Computed values

1. Ti4MoN5 [R-3m], +2% biaxial strain in the (0001) plane: GGA-PBE ε_zz (z normal to the (0001) plane) -1.602 %
2. RuMn2Pd [P4/mmm]: GGA-PBE electronic density of states near the Fermi level (within about 0.4 eV) 0.603 states/eV per atom, highest spin moment of any atom 3.349 μ_B
3. Hf3NbN4 [P4/mmm]: MACE-MPA-0 (machine-learned potential) (remark: without LO-TO splitting) highest Γ-point phonon frequency 492 1/cm
4. PbAs2S2Te2 [R-3m]: GW (G0W0@PBE) calculated energy gap 0.57 eV
5. TaCoTi [P3m1], on the lattice of TaCoMo: AM05 electronic density of states near the Fermi level (within about 0.2 eV) 1.586 states/eV per atom, mean carrier speed at the Fermi energy 2.070 10⁵ m/s, spin polarisation near the Fermi level 13.37 %, highest spin moment of any atom 0.233 μ_B
6. BAlAs2 [P3m1]: HSE03 (remark: doubtful: the step to a band edge, which was taken from another method's bands, may not hold here) calculated direct band gap 0.931 eV
7. 3R-MoSSe [R3m]: PBE+D3(BJ) a-axis lattice constant 3.217 Å, c-axis length 18.46 Å, ρ 6.232 g/cm3, average nearest-neighbor distance 2.444 Å, shortest Mo nearest-neighbour distance 2.404 Å, d_max from Mo to its first coordination shell 2.524 Å
8. La5Pb3Br [P6_3/mcm]: GGA-PBEsol volume per atom 31.0 A^3/atom
9. Bi2Se2Te, isolated sheet, +2% biaxial strain in its plane: GGA-PBE strain-induced change in total energy 5.163 meV atom⁻¹, average in-plane stress σ_2D (+ tensile, − compressive) 1.389 N/m
10. In4Sb3P [P-43m]: r²SCAN bulk modulus B_0 48 GPa
11. TaAl5 [R-3c]: LDA electronic density of states near the Fermi level (within about 0.4 eV) 0.268 states/eV per atom
12. Mg2GeSiO6 [R3], -2.4% biaxial strain in the (0001) plane: GGA-PBEsol ε_zz (z normal to the (0001) plane) 1.288 %
13. CaCdPI [Pmm2], at 1 GPa: GGA-PBE electron effective mass 0.25 mₑ
14. CsCl-type sodium iodide: LDA volume per atom 30.0 A^3/atom; vs experiment: NaI (Fm-3m): volume 33.90 Å³/atom (diffraction)
15. Hf4SnGeSi2O16 [P-4m2], -1.6% uniaxial strain along [001]: MACE-MPA-0 (machine-learned potential) strain-induced change in total energy 3.225 meV atom⁻¹, σ (uniaxial, tension positive) -5.540 GPa
16. cubic perovskite LAO: GGA-PBE wavenumber of the lowest-lying optical phonon at the Brillouin zone centre (negative if imaginary) 133.5 1/cm
17. WMoO6 [Pmma], +2% biaxial strain in the (100) plane: GGA-PBE a-axis lattice constant 7.522 Å, lattice constant b 7.689 Å, c-axis length 4.148 Å, ρ 5.202 g/cm3, average nearest-neighbor distance 1.829 Å, shortest O nearest-neighbour distance 1.711 Å
18. Hf4Nb [P-3m1]: GGA-PBE calculated energy gap 0.00 eV
19. CsCl-type CsBr [Pm-3m]: PET-MAD-S 1.6+D3(BJ) (machine-learned potential) volume per atom 39.2 A^3/atom
20. LuCu2Tl [Fm-3m]: vdW-DF-cx volume per atom 17.3 A^3/atom
21. MgCdZn4S6 [R3m]: LDA volume per atom 20.0 A^3/atom
22. CuAu-ordered AlGaN2 [P-4m2], +2% biaxial strain in the (001) plane, other dimensions held: HSE06@PBE calculated direct band gap 3.850 eV
23. Li4RuIrO6 [C2], +0.8% biaxial strain in the (010) plane: GGA-PBEsol magnetic moment 0.25 μB/atom
24. CoZn2O3 [Cmc2_1], spins ferromagnetic: revTPSS highest spin moment of any atom 2.555 μ_B